Benchmark for MnRhBi3 (Cmmm)

### Debye temperature
| source | value | notes |
|---|---|---|
| r2SCAN+rVV10 | 126 K | calculated |
| experiment | 107 K | orthorhombic layered, calorimetric, low-temperature heat capacity |